- tetrarooseveltite (bismuth arsenate): PBE0 calculated max. energy gap near EF 4.923 eV, calculated occupied-unoccupied gap 4.923 eV
- trigonal SnSi2C3 (P3m1, No. 156), Ga(Sn) center, sublattice concentration 1/4: DFT-PBE calculated max. energy gap near EF 0.675 eV, calculated occupied-unoccupied gap 0.000 eV
- monoclinic ZnCd2MgS4 (Pm, No. 6), Cl(S) center (next to 1 Cd, 2 Mg and 1 Zn), -1.2% biaxial strain in the (001) plane ({10-10} of the parent hexagonal lattice), 6.25% Cl doping: DFT-PBEsol calculated max. energy gap near EF 1.498 eV, calculated occupied-unoccupied gap 0.000 eV
- w-boron nitride (P63mc, No. 186), V(N)^{0} center, 36-atom simulation cell: r2SCAN+rVV10 calculated max. energy gap near EF 3.457 eV, calculated occupied-unoccupied gap 0.215 eV [observed: undoped BN (phase not stated): band gap = 6.4 eV (300 K, indirect)]
- SnSi5Ge6 (Pm): HSE06@PBE calculated max. energy gap near EF 0.827 eV, calculated occupied-unoccupied gap 0.827 eV
- kesterite copper zinc silicon selenide, Ga(Zn) center, sublattice concentration 1/4: AM05 calculated max. energy gap near EF 0.475 eV, calculated occupied-unoccupied gap 0.000 eV [observed: undoped Cu2ZnSiSe4 (orthorhombic, wurtzite-derived, Pmn21): band gap = 2.2 eV]
- 2H delafossite copper indium oxide, V(In)^{0} center, 32-atom simulation cell: PBE0 calculated max. energy gap near EF 0.782 eV, calculated occupied-unoccupied gap 0.000 eV, cell spin magnetic moment 3 Bohr magnetons, highest spin magnetic moment among all atomic sites 0.303 Bohr magnetons
- MgSO4 (Pnma): PBE0@PBE calculated max. energy gap near EF 8.575 eV, calculated occupied-unoccupied gap 8.575 eV
- sillimanite (Al2SiO5) (Pnma, No. 62), Sn(Al) center (4-fold site), sublattice concentration 1/8: HSE06@PBE calculated max. energy gap near EF 2.829 eV, calculated occupied-unoccupied gap 1.372 eV, cell spin magnetic moment 1 Bohr magnetons, highest spin magnetic moment among all atomic sites 0.224 Bohr magnetons [observed: undoped Al2SiO5 (Pnma): band gap = 9.1 eV (single crystal, XPS valence edge plus core-level electron energy loss onset)]
- tetragonal SnHfO4 (I41md, No. 109): DFT-PBEsol calculated max. energy gap near EF 2.234 eV, calculated occupied-unoccupied gap 2.234 eV
- hexagonal tungsten trioxide (P6/mmm, No. 191): DFT-PBEsol calculated max. energy gap near EF 0.578 eV, calculated occupied-unoccupied gap 0.578 eV [observed: WO3 (hexagonal, P6/mmm): optical gap = 3.17 eV (nanostructure, hydrothermal nanosheet film grown with 20% ethanol, UV-Vis Tauc plot)]
- SnSi5C6 (P3m1), Sb substituting for Sn, 1 in 4: GFN1-xTB (tight binding) calculated max. energy gap near EF 1.171 eV, calculated occupied-unoccupied gap 0.000 eV